r2SCAN+D3(BJ)-ATM run on Mo (No. 229), (110) facet, 6.6 Å film finished: work function = 4.72 eV [experiment: work function = 4.95 eV ((110) face)]
DFT (PBE) run on Cu5La2Ni5 (No. 38) finished: lattice constant a = 8.126 Å, lattice constant b = 5.098 Å, lattice constant c = 8.752 Å, density = 8.144 g/cm³, mean distance to the nearest neighbour = 2.552 Å, mean distance from La to its 18 nearest neighbours = 3.144 Å
PET-MAD-S 1.6 (machine-learned potential) run on Sn4SiGe5 (R3m) finished: elastic constant C44 = 24.30 GPa, Poisson's ratio (Hill average) = 0.289, Vickers hardness (empirical estimate) = 3.879 GPa
PW91 run on orthorhombic Te2W finished: density of states within about 0.4 eV of the Fermi level = 0.285 states/eV per atom
DFT (PBE) run on ordered AlSb0.25As0.75 (No. 111), neutral Al-on-As antisite (site 2 of 2), under +1.5% of biaxial strain in the (001) plane, 64-atom cell finished: largest spin moment on one atom = 0.658 μB
DFT (PBEsol) run on Al2InGaAs2Sb2 (Pmm2) finished: longitudinal speed of sound in a polycrystal = 4.502 km/s, transverse speed of sound in a polycrystal = 2.513 km/s, elastic Debye temperature = 277.3 K
PBE0@PBE run on LiNbO3-type LiO3Ta, (11-20) facet, 5.2 Å film finished: computed smallest direct gap = 6.339 eV [experiment: bulk LiO3Ta (R3c): smallest direct gap = 4.9 eV (298 K)]
PET-OMat-S+D3(BJ) (machine-learned potential) run on stishovite (O2Si), (110) facet, 14.8 Å film finished: surface energy = 1.59 J/m² [experiment: O2Si (phase not stated): mean surface energy = 0.287 J/m²]
WC run on La2ScTl9 (No. 164) (remark: doubtful: it includes the strain energy of another functional's geometry) finished: formation energy = -0.33 eV per atom
PET-OMat-S (machine-learned potential) run on TiAl3-type InPd3 (No. 139) finished: formation energy = -0.46 eV per atom
DFT (PBEsol) run on WMoTe4 (P-6m2), In substituting for W, 1 in 4 (remark: doubtful: it includes the strain energy of another functional's geometry) finished: substitution energy = 2.22 eV
PET-OMat-S (machine-learned potential) run on C2SiV (No. 160), In on the vanadium site, 1 in 7 finished: substitution energy = 1.46 eV
SevenNet-0 (machine-learned potential) run on CN3Zr6 (No. 146), O on the N site (site 3 of 3), 1 in 12 finished: substitution energy = -1.55 eV
DFT (PBE) run on HgSeTeZn (No. 160), neutral Hg monovacancy, 28-atom cell finished: mean outward shift of the defect site's first shell of neighbours = -0.372 Å, largest shift of a host atom = 0.471 Å
r2SCAN meta-GGA run on Al3As2P (No. 8) finished: mean distance from As to its 4 nearest neighbours = 2.449 Å
DFT (PBE) run on zinc-blende AsGa, (110) facet, 16.3 Å film finished: ionization potential = 4.91 eV [experiment: ionisation energy = 5.5 eV (zinc blende, single crystal, (110) face, cleaved in UHV)]
rigid-ion Morse (force field) run on periclase (MgO), (110) facet, 6.0 Å film finished: surface energy = 2.00 J/m² [experiment: MgO (Fm-3m): mean surface energy = 1 J/m² (298 K, in vacuum or inert gas)]
PBE+D3 run on elpasolite AlF6K2Na, neutral F monovacancy, 40-atom cell, from the pure elements (remark: doubtful: it includes the strain energy of another functional's geometry) finished: formation energy = 6.73 eV
DFT-LDA run on Al4PAsSb2 (Cm), (010) surface, 8.3 Å film finished: electron affinity = 4.21 eV
MACE-MPA-0+D3(BJ) (machine-learned potential) run on Sb2As2Se3Te3 (Cm), I substituting for Se (site 1 of 3), 1 in 9 finished: substitution energy = 0.05 eV
DFT (PBEsol) run on fluorite-type LuH2 (Fm-3m), (110) surface, 3.5 Å film finished: density of states within about 0.2 eV of the Fermi level = 0.276 states/eV per atom
DFT (PBEsol) run on Al9Nb2Ta (No. 71), (001) facet, 5.7 Å film finished: density of states within about 0.2 eV of the Fermi level = 0.692 states/eV per atom
r2SCAN+D3(BJ) run on ordered MoS0.5Se1.5 (No. 156), P on the S site, 1 in 4 finished: lattice constant a = 3.282 Å, lattice constant c = 12.62 Å, mean distance from the doped site to its 3 nearest neighbours = 2.406 Å, change in volume per atom = -0.758 %
HSE06@PBE run on orthorhombic GeS (No. 62), ultrathin sheet, 4 layers finished: computed band gap = 1.88 eV [experiment: GeS (Pnma): band gap = 1.6 eV (nanostructure, 60 layers, absorption edge)]
PW91 run on Cl2Mg, ultrathin sheet finished: ionization potential = 8.34 eV
HSE06@PBE run on CuPt-ordered In2PAs (R3m), (11-20) surface, 4.2 Å film finished: computed smallest direct gap = 2.341 eV
DFT (PBE) run on LaNbO8TaY (No. 3) finished: mean distance from Ta to its 6 nearest neighbours = 2.041 Å, mean distance from Nb to its 6 nearest neighbours = 2.042 Å
r2SCAN meta-GGA run on ordered Zr0.5Ti0.5N (No. 187), (11-20) facet, 4.6 Å film finished: surface energy = 2.58 J/m²
SevenNet-0 (machine-learned potential) run on spinel In2MnO4 (remark: not the ground state) finished: volume = 13.8 Å³ per atom
MACE-MPA-0 (machine-learned potential) run on O6Pb2TiZr (No. 38), neutral O monovacancy (next to 2 Ti), 30-atom cell, from the pure elements finished: formation energy = 4.57 eV
HSE06@PBE run on Sb2Se2Te (No. 160), ultrathin sheet, 3 layers (remark: doubtful) finished: ionization potential = 5.43 eV
DFT-LDA run on NbOSe (No. 186) finished: volume = 16.3 Å³ per atom